[DFT (r2SCAN)] Pd9InGa2 [P4/mmm, no. 123]: resistivity times mean free path along worst axis = 12.0 ×10⁻¹⁶ Ω m²
[hybrid DFT (HSE06)] Fr2Rb5O2Br3 [I4/mmm, no. 139]: computed band gap = 1.76 eV
[r²SCAN+rVV10] C11H12N4O8Zn2 [P-1]: elastic constant (C45) = 2.6 GPa, elastic constant (C46) = -2.0 GPa, elastic constant (C56) = -0.7 GPa
[DFT (r2SCAN)] GdYO3 [Pnma, no. 62]: mean Bader basin volume (Y) = 13.4 Å³, mean Bader basin volume (Gd) = 14.3 Å³, mean Bader basin volume (O) = 15.1 Å³
[hybrid DFT (HSE06)] CuNi3S8 [R-3, no. 148]: computed band gap = 0.00 eV
[r²SCAN + spin-orbit coupling] scheelite-type LiBiMo2O8 [I-4, no. 82]: valence spin splitting = 13 meV, conduction spin splitting = 220 meV
[DFT (r2SCAN)] MgPd4Al3 [P4/mmm, no. 123]: field gradient Vzz (Mg) = -0.15 ×10²¹ V/m², field gradient's asymmetry (Mg) = 0.00, quadrupole coupling size (Mg) = 0.703 MHz, highest NQR line (Mg) = 0.211 MHz, field gradient Vzz (Pd) = -0.55 ×10²¹ V/m², field gradient's asymmetry (Pd) = 0.58
[r²SCAN+rVV10] CaAgPaS4 [Imma]: electron density of states mass = 6.5 m_e, effective density of conduction states at 300 K = 4.1e+20 per cm³, distance to the next conduction band = 0.05 eV, hole mass = 3.0 m_e, hole density of states mass = 4.8 m_e, effective density of valence states at 300 K = 2.6e+20 per cm³
[DFT (r2SCAN)] La4NS3 [Cmmm, no. 65]: nearest neighbours (La–N) = 2.68 Å, nearest neighbours (La–S) = 2.88 Å
[DFT (r2SCAN)] Ca2AlTiSi2O9F [P1]: energy above hull = 0.0 meV/atom, cohesive energy = 6.40 eV/atom, density = 3.47 g/cm³
[r²SCAN+U] Ni2O(SO4) [I41/amd, no. 141]: quadrupole coupling size (S) = 1.76 MHz, highest NQR line (S) = 0.878 MHz
[r²SCAN + spin-orbit coupling] SrYAuS3 [Cmcm, no. 63]: valence spin splitting = 0.00 meV, valence spin splitting coefficient α = 0.00 eV Å, conduction spin splitting = 0.00 meV, conduction spin splitting coefficient α = 0.00 eV Å
[r²SCAN+rVV10] C4H3ClO4 [P21/c]: volume = 11.8 Å³ per atom [measured: volume = 12.55 Å³/atom (180 K, diffraction)]
[DFT (r2SCAN)] CaP2O6 [P21/c, no. 14]: distance to the next valence band = 0.00 eV
[DFT (r2SCAN)] Ca2ZnAl3 [Cm, no. 8]: colour CIELAB (L*) = 82, colour CIELAB (a*) = 0.00, colour CIELAB (b*) = 0.00, colour CIELAB (C*) = 0.00
[DFT (r2SCAN)] Ca3Cu2Al7 [R-3m, no. 166]: colour CIELAB (L*) = 82, colour CIELAB (a*) = 0.00, colour CIELAB (b*) = 1, colour CIELAB (C*) = 1
[DFT (r2SCAN)] Sc3PSe2 [C2/m, no. 12]: shear modulus = 58.3 GPa, Young's modulus = 144 GPa, Poisson ratio = 0.23, density = 4.50 g/cm³, hydrostatic bulk modulus = 90.0 GPa, universal anisotropy index = 0.44
[DFT (r2SCAN)] CaPd2P2 [P4/nmm, no. 129]: formation energy = -0.83 eV per atom
[hybrid DFT (HSE06)] Cs3PbHg2F9 [P-3m1, no. 164]: computed band gap = 2.69 eV
[DFT (r2SCAN)] PrCr4Al8 [I4/mmm, no. 139]: net moment without 4f moments = 0.00 μB per formula unit
[DFT (r2SCAN)] Zr5Co2 [C2/c]: mean Bader charge (Zr) = 0.92 e, mean Bader charge (Co) = -2.29 e
[DFT (r2SCAN)] LaCo5Ge3 [Cmcm, no. 63]: states at the Fermi level = 0.37 per eV per atom
[DFT (r2SCAN)] Ba2Mg6Ge3 [P-62m, no. 189]: elastic constant (C11) = 80.7 GPa, elastic constant (C12) = 24.7 GPa, elastic constant (C13) = 17.7 GPa, elastic constant (C33) = 92.5 GPa, elastic constant (C44) = 32.0 GPa
[r²SCAN+rVV10 shifted to the HSE06 gap] NaLiTeCl6 [P-31c, no. 163]: onset of direct absorption at 1 per μm = 4.00 eV, computed onset above band gap = 0.06 eV, onset of direct absorption at 10 per μm = 4.00 eV, direct absorption at 589 nm = 0.00 per μm, efficiency of an ideal solar cell 0.5 μm thick by direct absorption = 0.0 %
[DFT (r2SCAN)] TiMo3 [Immm] (remark: metallic, and in good metals electrons carry most of the heat): electronic thermal conductivity by Wiedemann Franz at 300 K = 82 W/(m K), bulk over shear modulus = 2.62, longitudinal sound speed = 6.18 km/s, transverse sound speed = 3.11 km/s, mean sound speed = 3.49 km/s, Debye temperature = 415 K, minimum lattice thermal conductivity = 1.1 W/(m K)
[DFT (r2SCAN)] CeZnPN [R-3m, no. 166]: shear modulus = 56.4 GPa, Young's modulus = 144 GPa, Poisson ratio = 0.27, density = 6.04 g/cm³, hydrostatic bulk modulus = 104 GPa, universal anisotropy index = 0.09
[r²SCAN+rVV10] Tl2YInCl6 [R3, no. 146]: electron density of states mass = 3.8 m_e, effective density of conduction states at 300 K = 1.9e+20 per cm³, distance to the next conduction band = 0.73 eV, hole mass = 3.5 m_e, hole density of states mass = 5.5 m_e, effective density of valence states at 300 K = 3.2e+20 per cm³
[r²SCAN+U] CuMoO3F2 [P21/m, no. 11]: formation energy = -1.91 eV per atom
[DFT (r2SCAN)] PbBiO(AsO4) [C2/m, no. 12]: field gradient Vzz (As) = -3.79 ×10²¹ V/m², field gradient's asymmetry (As) = 0.06, quadrupole coupling size (As) = 28.5 MHz, highest NQR line (As) = 14.3 MHz
[r²SCAN+U shifted to the HSE06 gap] RbNaMoF6 [P-31c]: refractive index at long wavelengths = 1.45, electronic permittivity = 2.09, refractive index at 589 nm = 1.46, birefringence at long wavelengths = 0.010, birefringence at 589 nm = 0.011, onset of direct absorption at 1 per μm = 5.54 eV
[DFT (r2SCAN)] Tl3Tm2ScS6 [C2/m, no. 12]: mean electron effective mass = 0.88 electron masses
[DFT (r2SCAN)] MgAg4Au [C2/m, no. 12]: shear modulus = 31.0 GPa, Young's modulus = 84.2 GPa, Poisson ratio = 0.36, density = 10.4 g/cm³, hydrostatic bulk modulus = 101 GPa, universal anisotropy index = 1.4